| compound | symmetry | case | method | remark | result | experiment |
|---|---|---|---|---|---|---|
| rhombohedral Zn2Cd2S3Se | R3m | - | DFT-LDA | - | theoretical E_g^dir 1.248 eV | - |
| hexagonal Ti4SiC2As | P-6m2 | - | DFT-LDA | - | theoretical band-gap energy 0.00 eV | - |
| monoclinic Ta2AlScO8 | P2/m | - | MACE-MPA-0 (machine-learned potential) | - | lowest zone-center optical phonon frequency (negative if imaginary) 58.64 cm⁻¹ | - |
| RuRhAl | Cmcm | on the lattice of RuCoAl | DFT (PBEsol) | without LO-TO splitting | highest optical phonon frequency at Γ 410 cm⁻¹ | - |
| tetragonal Zn4Hg3Se7 | I-4m2 | - | TASK | - | m_h* (harmonic average over directions) 0.234 m0 | - |
| Ca2Au2SeTeF2 | P4mm | - | vdW-DF3-opt2 | doubtful: the gap is so narrow that the bands may be inverted | electron effective mass m* 0.17 m0 | - |
| hexagonal PtLaSb | P6_3/mmc | - | SevenNet-0 (machine-learned potential) | - | lowest zone-center optical phonon frequency (negative if imaginary) 25.07 cm⁻¹ | - |
| MgCd2Se3 | P63mc | - | HSE06 hybrid DFT | doubtful: it includes the strain energy of another functional's geometry | formation energy per atom -0.97 eV per atom | - |
| triclinic Zn2HgBeMg2Te4S2 | P1 | - | r2SCAN meta-GGA | - | ρ_calc 5.016 g/cm³; mean nearest-neighbour (NN) spacing 2.425 angstrom; lattice parameter a 5.991 angstrom; unit cell dimension b 6.016 angstrom; c 9.303 angstrom; average distance from Te to its 4 nearest neighbors 2.678 angstrom | - |
| monoclinic Pb3Sn3S2Se4 | C2 | +0.5% isotropic strain within the (010) plane | r2SCAN meta-GGA | without LO-TO splitting | highest optical phonon frequency at Γ 191 cm⁻¹ | - |
| tetragonal BeMgGe2P4 | I-4 | under biaxial strain of -3.6% in the (001) plane, other dimensions fixed | r2SCAN meta-GGA | - | mean nearest-neighbour (NN) spacing 2.216 angstrom; shortest bond length from Ge to its first coordination sphere 2.288 angstrom; d_max from Ge to its first coordination shell 2.306 angstrom | - |
| Sn11C | P3m1 | - | MACE-MPA-0 (machine-learned potential) | without LO-TO splitting | highest optical phonon frequency at Γ 420 cm⁻¹ | - |
| monoclinic SrBaTeBr2 | P2/m | - | r²SCAN+D3(BJ) | - | V/N 39.4 Å3/atom | - |
| trigonal OsTa2 | P-3m1 | - | HSE06 hybrid DFT | - | incompressibility 282 GPa | - |
| rutile SnO2 | P42/mnm | - | r²SCAN0 | - | theoretical band-gap energy 4.38 eV | band gap 3.8 eV (rutile, powder, UV-vis-NIR diffuse reflectance) |
| cubic ReGe | P2_13 | in the unit cell of ReSi | DFT-LDA | - | theoretical band-gap energy 0.00 eV | - |